{"formula": "Ni₆AgS₈", "sg": "No. 148", "case": "neutral S vacancy (V_S) (next to 4 Ni), 30-atom simulation cell", "xc": "HSE12s", "density of electronic states g(E) within roughly 0.4 eV on either side of the Fermi level [states/eV per atom]": 0.326}
{"formula": "Fe₂Co₂PtNi(11-20) slab", "sg": "No. 164", "case": "8.1 Å thick film", "xc": "hybrid DFT (HSE06)", "remark": "doubtful: the cells may be in different spin or electronic states, so their differences needn't come from the stated change", "net spin moment [μB per atom]": 1.93}
{"formula": "Mg₃AuAg₂", "case": "(101)-oriented slab, approx. thickness: 9 Å, orientation: {310} (parent cubic basis), substitution: Cd for outermost Ag", "xc": "DFT (r2SCAN)", "calculated energy gap [eV]": 0.00}
{"formula": "GdP", "case": "(001)-oriented slab, thickness ~8 Å, Y replacing the outermost Gd atoms", "xc": "DFT (PBEsol)", "average nearest-neighbor distance [Å]": 2.778, "thickness d from the bottommost to the topmost atom [Å]": 5.690, "shortest interatomic distance between a substituted site and the remainder of the film [Å]": 2.727}
{"formula": "BaIrSbO6", "sg": "P312", "case": "(11-20) surface, 5.3 Å film", "xc": "DFT (PBEsol)", "net spin moment [μB per atom]": 0.00}
{"formula": "Zr₂Ti₂VN₅", "sg": "No. 160", "case": "C substitutional on N (C_N) (next to 3 V and 3 Zr), 1 out of 20", "xc": "DFT (PBEsol)", "a-axis lattice constant [Å]": 3.068, "c-axis lattice parameter [Å]": 37.37, "average distance from the dopant site to its 6 nearest neighbors [Å]": 2.114, "ΔV_atom/V_atom [%]": 0.421}
{"formula": "rock-salt MgSe", "case": "Si substitutional on Mg (Si_Mg), 1 out of 27", "xc": "hybrid DFT (HSE06)", "substitution energy [eV]": 3.38}
{"formula": "LaRh₂P₂", "sg": "No. 154", "xc": "hybrid DFT (HSE06)", "density of electronic states g(E) within roughly 0.4 eV on either side of the Fermi level [states/eV per atom]": 0.459}
{"formula": "Cu3Au-type PdCu₃", "case": "Ir substitutional on Pd (Ir_Pd), 1 out of 8", "xc": "r2SCAN+SOC", "substitution energy [eV]": 0.89}
{"formula": "Y₂O₂Se", "sg": "No. 139", "xc": "SevenNet-l3i5 (machine-learned potential)", "average volume per atom [A^3/atom]": 18.1}
{"formula": "SrNi2In2", "sg": "C2/m", "xc": "DFT (r2SCAN)", "minimum nearest-neighbour distance [Å]": 2.437}
{"formula": "MnCu₄In", "sg": "No. 186", "case": "neutral antisite Cu on the Mn sublattice (Cu_Mn), 36-atom simulation cell", "xc": "PBEsol+DMFT", "largest long-lived d-shell local moment in the paramagnetic state [μ_B]": 3.733, "max. instantaneous d moment [μ_B]": 3.833}
{"formula": "ScZrRuIr", "sg": "Imm2", "xc": "PET-OMat-S (machine-learned potential)", "average volume per atom [A^3/atom]": 17.2}
{"formula": "Pd₂P", "sg": "No. 36", "xc": "HISS", "density of electronic states g(E) within roughly 0.4 eV on either side of the Fermi level [states/eV per atom]": 0.220}
{"formula": "anti-ReO3 Cu₃N", "case": "Cr substitutional on Cu (Cr_Cu), 1 out of 24", "xc": "hybrid DFT (HSE06)", "calculated maximum gap around the Fermi energy [eV]": 0.508, "calculated electronic gap between occupied and empty levels [eV]": 0.508, "net μ_spin per cell [μ_B]": 5, "largest local magnetic moment (spin contribution) [μ_B]": 3.475, "lab value": "undoped Cu3N (Pm-3m): band gap 1.75 eV"}
{"formula": "Pb2CGe", "sg": "R3m", "xc": "r2SCAN+rVV10", "density of electronic states g(E) within roughly 0.4 eV on either side of the Fermi level [states/eV per atom]": 0.243}
{"formula": "SrSb₂", "sg": "No. 11", "xc": "DFT (PBEsol)", "average volume per atom [A^3/atom]": 30.3}
{"formula": "tetragonal U₃Si(101) slab", "case": "9.7 Å thick film", "xc": "r2SCAN+SOC", "density of electronic states g(E) within roughly 0.2 eV on either side of the Fermi level [states/eV per atom]": 2.362}
{"formula": "Mg₂Nb₂O₇", "sg": "No. 12", "xc": "DFT (PBEsol)", "remark": "without LO-TO splitting", "top zone-centre optical mode [cm^-1]": 909}
{"formula": "Sc₄FeCo₃", "sg": "No. 139", "xc": "DFT (PBEsol)", "density of electronic states g(E) within roughly 0.4 eV on either side of the Fermi level [states/eV per atom]": 0.796}
{"formula": "Hf₂ZrVS₈", "sg": "No. 10", "case": "P substitutional on S (P_S) (next to 2 Hf and 1 V), 1 out of 16", "xc": "vdW-DF-cx", "remark": "doubtful: it includes the strain energy of another functional's geometry", "substitution energy [eV]": 2.13}
{"formula": "Sc4Au2AgGa", "sg": "R-3m", "case": "(11-20) surface, 11.9 Å film", "xc": "hybrid DFT (HSE06)", "vacuum work function [eV]": 3.83}
{"formula": "ordered Cd₀.₇₅Zn₀.₂₅O", "sg": "No. 65", "case": "neutral O vacancy (V_O) (next to 5 Cd and 1 Zn), 32-atom simulation cell", "xc": "r2SCAN0", "calculated maximum gap around the Fermi energy [eV]": 1.435, "calculated electronic gap between occupied and empty levels [eV]": 1.435, "lab value": "undoped Cd0.75Zn0.25O (alloy, Fm-3m): optical gap 2.8 eV"}
{"formula": "GaS", "sg": "R-3m", "case": "Li substituting for S, 1 in 14", "xc": "r2SCAN+D3(BJ)", "a-axis lattice constant [Å]": 3.552, "ΔV_atom/V_atom [%]": -2.034}
{"formula": "PdNiAuIn₂(11-20) slab", "sg": "No. 156", "case": "6.5 Å thick film", "xc": "r2SCAN+rVV10", "density of electronic states g(E) within roughly 0.2 eV on either side of the Fermi level [states/eV per atom]": 0.499}
{"formula": "Zr6AlTe2", "sg": "P31m", "case": "Se substituting for Te, 1 in 6", "xc": "DFT (r2SCAN)", "density of electronic states g(E) within roughly 0.4 eV on either side of the Fermi level [states/eV per atom]": 0.706}
{"formula": "ZrMnPt₂", "sg": "No. 139", "case": "neutral antisite Pt on the Zr sublattice (Pt_Zr), 32-atom simulation cell", "xc": "DFT (PBEsol)", "density of electronic states g(E) within roughly 0.4 eV on either side of the Fermi level [states/eV per atom]": 0.663, "spin polarisation near the Fermi level [%]": -38.98, "net μ_spin per cell [μ_B]": 28.75, "largest local magnetic moment (spin contribution) [μ_B]": 3.608}
{"formula": "K₂LaO₆I", "sg": "No. 225", "case": "neutral I self-interstitial (Iᵢ), 40-atom simulation cell", "xc": "hybrid DFT (HSE06)", "calculated maximum gap around the Fermi energy [eV]": 3.143, "calculated electronic gap between occupied and empty levels [eV]": 0.000}
{"formula": "Ca₂MgSbBi(010) slab", "sg": "No. 36", "case": "8.7 Å thick film", "xc": "N12-SX", "calculated minimum direct band gap [eV]": 0.902}
{"formula": "ordered Sr₀.₈Ca₀.₂O(110) slab", "sg": "No. 87", "case": "16.9 Å thick film", "xc": "vdW-DF", "remark": "doubtful: it includes the strain energy of another functional's geometry", "γ_surf [J/m2]": 1.10}
{"formula": "Mg₄IrCu(110) slab", "sg": "No. 123", "case": "9.1 Å thick film", "xc": "HSE03", "vacuum work function [eV]": 4.02}
{"formula": "Sr2InRh3Sn4", "sg": "P-4m2", "case": "neutral In-on-Sn antisite (site 2 of 3), 30-atom cell, from the pure elements", "xc": "SevenNet-l3i5 (machine-learned potential)", "E_f [eV]": 0.41}